| Compound | Symmetry | Case | lab value | Functional | Remark | ω_max(Γ) [cm-1] |
|---|---|---|---|---|---|---|
| Au2SbBi | P4/mmm | - | - | rev-vdW-DF2 | without LO-TO splitting | 152 |
| silicon (Si) | C2/m | -0.8% biaxial strain in the (001) plane | unstrained Si (diamond cubic, Fd-3m): highest zone-centre phonon = 520 cm⁻¹ (single crystal, micro-Raman) | PBEsol | without LO-TO splitting | 536 |